Simulation summary

WTiAl₁₀ in P312, -2% uniaxial strain along [0001] by GGA-PBEsol → lattice parameter along the a axis 4.928 angstrom, unit-cell edge length c 8.779 angstrom, density 4.510 g/cm^3, avg. NN distance rNN 2.728 angstrom, distance from aluminum to the closest atom in its first coordination shell 2.716 angstrom, distance from Al to its farthest first-shell neighbor 2.885 angstrom
GaS in R-3m, -3% uniaxial strain along [1-100] by PBE+D3(BJ) → lattice parameter along the a axis 3.544 angstrom, unit-cell edge length c 23.20 angstrom, density 3.942 g/cm^3, distance from S to its farthest first-shell neighbor 2.354 angstrom, mean lateral strain ε_lat 0.725 %; vs experiment: unstrained GaS (3-layer polytype, R-3m): a = 3.605, c = 23.45 Å (powder X-ray diffraction); unstrained GaS (hexagonal (lamellar), P63/mmc): density 3.86 g/cm³
Pt₂PdNiSi₄ in Pm, -0.5% biaxial strain in the (010) plane by LDA → lattice parameter along the a axis 5.392 angstrom, b-axis lattice constant 3.520 angstrom, unit-cell edge length c 5.824 angstrom, density 10.03 g/cm^3, avg. NN distance rNN 2.355 angstrom, distance from platinum to the closest atom in its first coordination shell 2.334 angstrom
Ga₅P₂As₂Sb in R3m, -2.4% biaxial strain in the (10-10) plane by GGA-PBE → lattice parameter along the a axis 4.085 angstrom, unit-cell edge length c 48.66 angstrom, density 4.932 g/cm^3, avg. NN distance rNN 2.413 angstrom, distance from antimony to the closest atom in its first coordination shell 2.559 angstrom, distance from Sb to its farthest first-shell neighbor 2.634 angstrom
FeNiO₂ in C2/m by GGA-PBEsol → lattice parameter along the a axis 5.349 angstrom, b-axis lattice constant 2.841 angstrom, unit-cell edge length c 4.990 angstrom, density 6.704 g/cm^3, avg. NN distance rNN 2.059 angstrom, lattice parameter β (conventional cell) 106.8 degrees
InGa₃Se₃S in P3m1, +2% biaxial strain in the (0001) plane by r²SCAN+D3(BJ) → lattice parameter along the a axis 3.845 angstrom, unit-cell edge length c 15.94 angstrom, density 4.823 g/cm^3, avg. NN distance rNN 2.484 angstrom, distance from gallium to the closest atom in its first coordination shell 2.416 angstrom, distance from Ga to its farthest first-shell neighbor 2.614 angstrom
ZrSnS₃Se in P3m1, at 3 GPa by PBE+D3(BJ) → lattice parameter along the a axis 3.626 angstrom, unit-cell edge length c 11.25 angstrom, density 4.993 g/cm^3, avg. NN distance rNN 2.567 angstrom, distance from selenium to the closest atom in its first coordination shell 2.670 angstrom, distance from Se to its farthest first-shell neighbor 2.670 angstrom
V₂NbN₃ in P6̄ by r²SCAN → lattice parameter along the a axis 5.008 angstrom, unit-cell edge length c 2.786 angstrom, density 6.498 g/cm^3, avg. NN distance rNN 1.958 angstrom, distance from niobium to the closest atom in its first coordination shell 2.136 angstrom, distance from Nb to its farthest first-shell neighbor 2.136 angstrom
NbRu₃O₈ in Cmmm, +1% biaxial strain in the (100) plane by GGA-PBE → lattice parameter along the a axis 6.650 angstrom, b-axis lattice constant 6.853 angstrom, unit-cell edge length c 5.880 angstrom, density 6.496 g/cm^3, avg. NN distance rNN 1.974 angstrom, distance from oxygen to the closest atom in its first coordination shell 1.894 angstrom
Eu₆Pd₆Si₁₇ in I4̄2m by PBE+U → lattice parameter along the a axis 10.50 angstrom, unit-cell edge length c 10.54 angstrom
TiS₂, ultrathin sheet by LDA → lattice parameter along the a axis 3.322 angstrom, avg. NN distance rNN 2.385 angstrom, thickness between the outermost atoms 2.836 angstrom
GePb5C5Sn in Cm, +1% biaxial strain in the (001) plane by GGA-PBEsol → lattice parameter along the a axis 6.704 angstrom, b-axis lattice constant 11.59 angstrom, unit-cell edge length c 6.580 angstrom, density 8.872 g/cm^3, avg. NN distance rNN 2.290 angstrom, distance from germanium to the closest atom in its first coordination shell 2.553 angstrom